ilmenite-type TiNiO3 / HSE06 (remark: not the ground state) / net spin moment: 0.40 μ_B/atom [expt.: saturation moment per atom 0.446 μB (in a saturating field, 1.5 K, pulsed-field magnetisation)]